Simulation summary

trigonal ordered W0.5Mo0.5SSe in P3m1, neutral selenium antisite on the molybdenum site (SeMo), (0001)-oriented, in-plane biaxial strain of -1.5%, supercell size 24 atoms by rVV10 -> calculated widest band gap in the vicinity of the Fermi level 0.234 eV, calculated energy separation between the highest filled and lowest empty states 0.085 eV [lab value: W0.5Mo0.5SSe (alloy, P63/mmc): optical gap = 1.74 eV (nanostructure, UV-Vis absorbance)]